[SevenNet-l3i5 (machine-learned potential)] Sc2Pb in P63/mmc, hexagonal (remark: without LO-TO splitting): highest-frequency Γ mode without LO–TO splitting = 192 cm^-1
[PBEsol] Pb2MgSnTe4 in P4mm (remark: without LO-TO splitting): highest-frequency Γ mode without LO–TO splitting = 194 cm^-1
[PET-OMat-S (machine-learned potential)] Sr2CaIn3Bi6 in C2/m, monoclinic, +1.5% [001]/[010] shear strain (remark: without LO-TO splitting): highest-frequency Γ mode without LO–TO splitting = 148 cm^-1
[PET-OMat-S (machine-learned potential)] Na2LiAs9 in C2/m (remark: without LO-TO splitting): highest-frequency Γ mode without LO–TO splitting = 415 cm^-1
[PET-MAD-S 1.6+D3(BJ) (machine-learned potential)] HgTe in F-43m, +1.2% biaxial strain in the (001) plane (remark: without LO-TO splitting): highest-frequency Γ mode without LO–TO splitting = 105 cm^-1 [lab value: HgTe (zinc blende, F-43m): highest zone-centre phonon = 116 cm⁻¹ (film, 1.5 K, resonant Raman scattering)]
[r2SCAN] V2MoO8 in Cmm2, orthorhombic (remark: without LO-TO splitting): highest-frequency Γ mode without LO–TO splitting = 1007 cm^-1
[rVV10] GaTiO in P4/nmm (remark: without LO-TO splitting): highest-frequency Γ mode without LO–TO splitting = 763 cm^-1
[PBEsol] A15 Mo3Sn in Pm-3n, cubic, ε_biax = +1.6% in the (110) plane (remark: without LO-TO splitting): highest-frequency Γ mode without LO–TO splitting = 239 cm^-1
[PET-MAD-S 1.6 (machine-learned potential)] BeZn3Se2STe in Cm, monoclinic (remark: without LO-TO splitting): highest-frequency Γ mode without LO–TO splitting = 466 cm^-1
[PET-MAD-S 1.6+D3(BJ) (machine-learned potential)] corundum-type indium sulfide, ε_biax = +0.5% in the (10-10) plane (remark: without LO-TO splitting): highest-frequency Γ mode without LO–TO splitting = 351 cm^-1 [lab value: unstrained In2S3 (beta, I41/amd): highest zone-centre phonon = 368 cm⁻¹ (300 K, Raman)]
[PBEsol] Hg2PCl2 in C2/m, monoclinic (remark: without LO-TO splitting): highest-frequency Γ mode without LO–TO splitting = 460 cm^-1
[PBEsol] tantalum arsenide in I41md, tetragonal (remark: without LO-TO splitting): highest-frequency Γ mode without LO–TO splitting = 260 cm^-1 [lab value: highest zone-centre phonon = 260.9 cm⁻¹ (non-centrosymmetric body-centred tetragonal, single crystal, 300 K, polarized Raman scattering)]
[r2SCAN] cubic BaF2 in Fm-3m, -1.6% biaxial strain in the (110) plane (remark: without LO-TO splitting): highest-frequency Γ mode without LO–TO splitting = 257 cm^-1 [lab value: unstrained BaF2 (fluorite, Fm-3m): highest zone-centre phonon = 240.9 cm⁻¹ (single crystal, 300 K, Raman spectroscopy)]
[r2SCAN] Pb4SSe2Te in R3m, rhombohedral, ε_biax = +3% in the (11-20) plane (remark: without LO-TO splitting): highest-frequency Γ mode without LO–TO splitting = 199 cm^-1
[SevenNet-0 (machine-learned potential)] PtLiAgSb in F-43m, cubic (remark: without LO-TO splitting): highest-frequency Γ mode without LO–TO splitting = 272 cm^-1
[PET-OMAD-S (machine-learned potential)] Mg2CdZnO4 in R3m, rhombohedral (remark: without LO-TO splitting): highest-frequency Γ mode without LO–TO splitting = 595 cm^-1
[PET-MAD-S 1.6 (machine-learned potential)] MgZnSi2Sb4 in I-4, tetragonal (remark: without LO-TO splitting): highest-frequency Γ mode without LO–TO splitting = 340 cm^-1
[r2SCAN] Ag2SiS3 in Cc, monoclinic (remark: without LO-TO splitting): highest-frequency Γ mode without LO–TO splitting = 576 cm^-1
[PBEsol] KCuGaBO4 in I-4, tetragonal (remark: without LO-TO splitting): highest-frequency Γ mode without LO–TO splitting = 857 cm^-1
[LDA] SrGaN in P4/nmm, tetragonal (remark: without LO-TO splitting): highest-frequency Γ mode without LO–TO splitting = 689 cm^-1
[PBEsol] MgCu2Zn in Fm-3m, cubic (remark: without LO-TO splitting): highest-frequency Γ mode without LO–TO splitting = 296 cm^-1
[PBEsol] MoAlC in P4/nmm (remark: without LO-TO splitting): highest-frequency Γ mode without LO–TO splitting = 564 cm^-1
[r2SCAN] CsKLi2ZrSe4 in P2, monoclinic, -2% [100] uniaxial strain (remark: without LO-TO splitting): highest-frequency Γ mode without LO–TO splitting = 421 cm^-1
[PET-OMat-S (machine-learned potential)] GaAl3N3P in Amm2, orthorhombic (remark: without LO-TO splitting): highest-frequency Γ mode without LO–TO splitting = 584 cm^-1
[BLYP] AuGeAs2 in C2/m, monoclinic, pressurized to 10 GPa (remark: without LO-TO splitting): highest-frequency Γ mode without LO–TO splitting = 235 cm^-1
[CHGNet 0.3.0 (machine-learned potential)] La6Sb3Se2S in C2/m, monoclinic (remark: without LO-TO splitting): highest-frequency Γ mode without LO–TO splitting = 168 cm^-1
[r2SCAN] ZrTiPd in P4/nmm, +1.6% biaxial strain in the (001) plane, other dimensions held (remark: without LO-TO splitting): highest-frequency Γ mode without LO–TO splitting = 278 cm^-1
[LDA] LiSrSb in P4/nmm, tetragonal (remark: without LO-TO splitting): highest-frequency Γ mode without LO–TO splitting = 370 cm^-1
[PBEsol] Al3NAs2 in P3m1 (remark: without LO-TO splitting): highest-frequency Γ mode without LO–TO splitting = 660 cm^-1
[r2SCAN] Y2ZrP3 in I4/mmm (remark: without LO-TO splitting): highest-frequency Γ mode without LO–TO splitting = 334 cm^-1
[PBEsol] MoRu in Pmma, orthorhombic (remark: without LO-TO splitting): highest-frequency Γ mode without LO–TO splitting = 216 cm^-1
[rVV10] InGaS3 in Cmc21, orthorhombic, ε_biax = +1.5% in the (010) plane (remark: without LO-TO splitting): highest-frequency Γ mode without LO–TO splitting = 349 cm^-1